Simulation summary

[PBEsol+U] Ag3LiS2Se2Ti (Cmm2, no. 35): εs = 16.0
[r²SCAN] MnCo2Ge (Fm-3m), +0.8% uniaxial strain along [111]: lowest zone-centre optic mode frequency (negative when imaginary) = 214.6 cm^-1
[GGA-PBEsol] Al3GaN5Y (Imm2, no. 44): volume per atom = 11.9 Å^3/atom
[GGA-PBEsol] GeNNa (P63mc, no. 186): lowest zone-centre optic mode frequency (negative when imaginary) = 56.47 cm^-1, κl,avg (300 K) = 20.65 W/mK, κL perpendicular to c at 300 K = 28.48 W/mK, lattice thermal conductivity κL along c at 300 K = 5.009 W/mK, average lattice thermal conductivity of the isotopically pure crystal at 300 K = 24.01 W/mK
[r²SCAN-L] In4N5Y (I-4m2, no. 119): volume per atom = 16.3 Å^3/atom
[GGA-PBEsol] NiTi3 (P4/mmm, no. 123) (remark: without LO-TO splitting): highest-frequency Γ mode without LO–TO splitting = 290 cm^-1
[PET-OMat-S (machine-learned potential)] wurtzite AlAs (P63mc), -1.2% uniaxial strain along [0001]: strain energy = 1.411 meV/atom, uniaxial stress (tension positive) = -1.572 GPa
[r²SCAN] TiVZn4 (P4/mmm, no. 123): volume per atom = 14.1 Å^3/atom
[GGA-PBEsol] ordered LiAlTe0.5Se1.5 (C2, no. 5): longitudinal acoustic velocity (polycrystalline average) = 3.951 km/s, transverse acoustic velocity vT in polycrystalline form = 2.073 km/s, Debye temperature derived from elastic moduli = 238.0 K
[r²SCAN] ordered Na0.25Li0.75Cl0.5I0.5 (C2, no. 5): highest Gamma-point phonon wavenumber of the calculated cell = 369.6 cm^-1, mixing energy relative to Li2ClI and Na2ClI in the I-42d structure = 0.975 meV/atom
[MS1] ordered ZnGeP1.5Sb0.5 (C2, no. 5) (remark: doubtful: it includes the strain energy of another functional's geometry): enthalpy of formation = -0.12 eV/atom
[HSE06+D3] Br2Se2Ti (C2/m, no. 12) (remark: without LO-TO splitting): highest-frequency Γ mode without LO–TO splitting = 361 cm^-1
[GGA-PBEsol] BRh6Sc2 (Fm-3m, no. 225), on the lattice of Ti2Rh6B: λ = 0.235, 300 K electron mean free path = 11.08 nm
[HSE] ordered Mg0.5Cd0.25Zn0.25Te (Pmm2, no. 25): theoretical VBM–CBM gap = 2.36 eV
[WC] BeS2Zn (P-4m2, no. 115): average electron effective mass = 0.41 m_e
[r²SCAN+rVV10] BaAuSn3 (I4mm): enthalpy of formation = -0.59 eV/atom
[HSE12s+SOC] ordered Hf0.5Zr0.5Ni2Al (P-6m2, no. 187): theoretical VBM–CBM gap = 0.00 eV
[PET-MAD-S 1.6 (machine-learned potential)] B4AlSb3As2 (Imm2), +2.25% uniaxial strain along [001], other dimensions held (remark: without LO-TO splitting): highest-frequency Γ mode without LO–TO splitting = 618 cm^-1
[r²SCAN] Ba2Bi2O2TeS2 (C2/m): highest Gamma-point phonon wavenumber of the calculated cell = 566.4 cm^-1
[LDA] Pb6S2Se5Zn (R3m, no. 160): average electron effective mass = 0.51 m_e
[GGA-PBEsol] Y3Pt2Zn (P4/mmm), on the lattice of Y3Co2Zn (remark: without LO-TO splitting): highest-frequency Γ mode without LO–TO splitting = 204 cm^-1
[PET-OMAD-S (machine-learned potential)] TiPd2Sn (P4/mmm): Voigt–Reuss–Hill shear modulus = 34.90 GPa, polycrystalline Young's modulus (Hill) = 96.66 GPa, single-crystal elastic constant C11 = 168.8 GPa, single-crystal elastic constant C12 = 148.3 GPa, single-crystal elastic constant C13 = 110.5 GPa, single-crystal elastic constant C33 = 184.1 GPa
[rVV10] ordered GeSe0.5Te0.5 (R3m, no. 160): lowest zone-centre optic mode frequency (negative when imaginary) = 44.41 cm^-1
[r²SCAN] kesterite copper cadmium germanium sulfide (I-4, no. 82): theoretical VBM–CBM gap = 0.79 eV; vs measured: Cu2CdGeS4 (orthorhombic, Pmn21): band gap 2.05 eV
[HSE] In5Ga2P5As2 (R3m), at 1 GPa: lowest zone-centre optic mode frequency (negative when imaginary) = 31.61 cm^-1
[optB88-vdW] ordered Sr2SBr0.5Cl1.5 (Cm, no. 8): enthalpy of formation = -2.58 eV/atom
[OFR2] nickel disulfide (Pnnm, no. 58): volume per atom = 14.7 Å^3/atom; vs measured: NiS2 (Pa-3): volume 15.32 Å³/atom (295 K, diffraction)
[HSE] ordered In0.6Ga0.4P0.8Sb0.2 (Cm, no. 8): theoretical VBM–CBM gap = 1.18 eV
[r²SCAN] Ca3InPd4 (Im-3m, no. 229): enthalpy of formation = -0.67 eV/atom
[SevenNet-0 (machine-learned potential)] Pb3Se2Sn3Te4 (C2/m, no. 12), +3% biaxial strain in the (010) plane, other dimensions held (remark: without LO-TO splitting): highest-frequency Γ mode without LO–TO splitting = 127 cm^-1
[LDA] B4GaP4Sb (Imm2, no. 44): density of states within about 0.2 eV of the Fermi energy = 0.036 states/eV per atom
[HSE12s] ordered MnS0.75Te0.25 (Cm, no. 8) (remark: not the ground state): theoretical VBM–CBM gap = 1.56 eV